We ran r2SCAN+U on orthorhombic FeLiNi2O4 (Imma, #74) (remark: the magnetic order is undecided) and found that its total magnetic moment per atom is 0.62 μB/atom.

When monoclinic BrI2La2 (C2/m, #12) is calculated with r2SCAN+D4, the total magnetic moment per atom is 0.00 μB/atom.

When tetragonal Ce2Lu2O7 (P-4m2, #115) is calculated with r²SCAN, the crystallographic density Dx is 8.04 g/cm³, the energy above the convex hull of competing phases is 119 meV per atom and the cohesive energy of the solid is 6.98 eV per atom.

When tetragonal Ga4NiPt2 (P4/mmm, #123) is calculated with r²SCAN, the crystallographic density Dx is 11.60 g/cm³, the cohesive energy of the solid is 4.36 eV per atom and the DOS(EF) is 0.467 per eV per atom.

When Cd4SnBi7 (P2) is calculated with r²SCAN, the crystallographic density Dx is 8.52 g/cm³, the energy above the convex hull of competing phases is 86 meV per atom, the cohesive energy of the solid is 1.87 eV per atom and the DOS(EF) is 0.44 per eV per atom.

When rhombohedral HgNb4 (R-3m, #166) is calculated with r²SCAN, the B0 is 166 GPa.

When Li2AuSn (F-43m) is calculated with derived from the RPA on formation and cohesion (on PBEsol's orbitals), the RPA formation energy per Li atom is -1.07 eV.

When rhombohedral PRhS (R3, #146) is calculated with GGA-PBE, the volume per atom is 15.3 Å³ per atom.

When monoclinic Fe3Li2O5 (C2/m, #12) is calculated with r2SCAN+U, the formation energy is -1.82 eV per atom.

As measured, LuVO4 (I41/amd) has a volume of 12.80 Å³/atom (298 K, diffraction). We ran r2SCAN+U on orthorhombic lutetium orthovanadate (Cmcm, #63) and found that its volume per atom is 14.3 Å³ per atom.

When ClCuHO (P21/c) is measured, the volume is 12.85 Å³/atom (diffraction). When belloite (ClCuHO) is calculated with r2SCAN+rVV10, the volume per atom is 12.5 Å³ per atom.

We ran a learned potential (on structures that it relaxed and DFT didn't) on monoclinic F6Rb2S (Pc, #7) (ion: Rb, by: vacancy, directions: 1) and found that its Rb vacancy migration barrier along the lowest-energy path (machine-learning potential) is 0.28 eV.

We ran GGA-PBE on rhombohedral C5Sc2Ta3 (R-3m, #166) and found that its B0 is 249 GPa.

We ran HSE on Ba2SeI2 (R-3m) and found that its calculated electronic band gap is 3.56 eV.

When cubic CdGeLi2 (Fm-3m, #225) is calculated with r²SCAN, the formation energy is -0.25 eV per atom.

When tetragonal Ni2ScSi2 (I4/mmm, #139) is calculated with r²SCAN, the volume per atom is 13.7 Å³ per atom.